Calculated properties

Ti<sub>3</sub>Cu<sub>2</sub>P<sub>4</sub> (P-3m1) / r2SCAN meta-GGA / volume per atom: 15.0 Å³/atom
V<sub>3</sub>Hg (Pm-3n), non-spin-polarized / r2SCAN meta-GGA / volume per atom: 14.8 Å³/atom
Mn<sub>5</sub>O<sub>8</sub> (R-3m) / r2SCAN meta-GGA / volume per atom: 10.4 Å³/atom [experiment: Mn5O8 (C2/m): volume = 10.42 Å³/atom (diffraction)]
Cs<sub>2</sub>RbLuF<sub>6</sub> (R-3) / HSE06 hybrid DFT / volume per atom: 22.5 Å³/atom
Cr<sub>3</sub>GeN (Pmc2<sub>1</sub>) / r2SCAN meta-GGA / volume per atom: 12.5 Å³/atom [experiment: Cr3GeN (P-421m): volume = 11.59 Å³/atom (diffraction)]
LaIr<sub>3</sub>PtBe<sub>4</sub> (P4/nmm) / r2SCAN meta-GGA / volume per atom: 13.8 Å³/atom
NaTl3Se4 (P4/nbm) / r2SCAN meta-GGA / volume per atom: 28.0 Å³/atom
Na3Cu3P2 (R-3m) / HSEsol / volume per atom: 18.3 Å³/atom
ScRhPd8 (Amm2) / DFT (PBE) / volume per atom: 15.5 Å³/atom
S<sub>7</sub>O (Cc) / r2SCAN+D4 / volume per atom: 24.6 Å³/atom
Ta<sub>2</sub>BeB<sub>6</sub> (P6/mmm) / r2SCAN meta-GGA / volume per atom: 8.6 Å³/atom
Cu<sub>2</sub>SnBr<sub>6</sub> (P-1) / r2SCAN+rVV10 / volume per atom: 26.6 Å³/atom
TaCoNi (Imma), no spin / r2SCAN meta-GGA / volume per atom: 12.5 Å³/atom
SiAs<sub>2</sub>O<sub>6</sub>F<sub>2</sub> (P-3) / r2SCAN+rVV10 / volume per atom: 12.1 Å³/atom
RbBe<sub>2</sub>CN<sub>3</sub> (Amm2) / r2SCAN+rVV10 / volume per atom: 14.2 Å³/atom
Pb2LuTaO6 (R3) / DFT (PBE) / volume per atom: 14.7 Å³/atom
HfNi<sub>4</sub>Al<sub>8</sub> (I4/mmm) / r2SCAN meta-GGA / volume per atom: 13.7 Å³/atom
AgAuF<sub>4</sub> (I4/mcm) / DFT (PBE) / volume per atom: 15.9 Å³/atom [experiment: volume = 15.12 Å³/atom (diffraction)]
BaCu<sub>2</sub>O<sub>2</sub> (Cmcm) / r2SCAN meta-GGA / volume per atom: 16.7 Å³/atom [experiment: BaCu2O2 (I41/amd): volume = 16.48 Å³/atom (diffraction)]
CsYMo<sub>2</sub>O<sub>8</sub> (P-3m1) / r2SCAN meta-GGA / volume per atom: 21.3 Å³/atom
NiReCl<sub>6</sub> (Fdd2) / r2SCAN+rVV10 / volume per atom: 22.6 Å³/atom
Li<sub>2</sub>CoW<sub>2</sub>O<sub>8</sub> (P-1) / DFT (PBE) / volume per atom: 10.7 Å³/atom [experiment: volume = 10.49 Å³/atom (diffraction)]
NaO<sub>2</sub> (Pnnm) / HSE06 hybrid DFT / volume per atom: 13.7 Å³/atom [experiment: volume = 13.53 Å³/atom (diffraction)]
Tl5Be3F11 (P3m1) / r2SCAN+rVV10 / volume per atom: 16.7 Å³/atom
K<sub>2</sub>MoS<sub>3</sub> (P321) / r2SCAN meta-GGA / volume per atom: 27.4 Å³/atom
KNiO2 (C2/c) / r2SCAN+U / volume per atom: 17.8 Å³/atom
K<sub>2</sub>CuNiCl<sub>6</sub> (P2<sub>1</sub>/c) / r2SCAN+rVV10 / volume per atom: 22.0 Å³/atom
Mn<sub>4</sub>FeSb<sub>5</sub> (C2/m) / r2SCAN meta-GGA / volume per atom: 21.0 Å³/atom
gamma''-NbNi<sub>3</sub> / r2SCAN meta-GGA / volume per atom: 12.1 Å³/atom [experiment: volume = 12.14 Å³/atom (diffraction)]
δ-AlO(OH) (Pmn2<sub>1</sub>) / r2SCAN+rVV10 / volume per atom: 7.0 Å³/atom [experiment: volume = 7.05 Å³/atom (diffraction)]
CsC<sub>2</sub>N<sub>3</sub> (C2) / r2SCAN+rVV10 / volume per atom: 15.6 Å³/atom
Nb<sub>3</sub>Cr<sub>3</sub>BP<sub>2</sub> (P-62m) / r2SCAN meta-GGA / volume per atom: 12.6 Å³/atom